Calculated properties

Crystal & Space group & Method & Calculated electronic band gap [eV] & experiment \\
\hline
Ag2Sn3Pb & Pn-3m & SCAN+rVV10 & 0.00 & - \\
L12 Ni$_{3}$In & - & HSE06 hybrid DFT & 0.00 & Ni3In (P63/mmc): band gap 0 eV (a metal, no gap) \\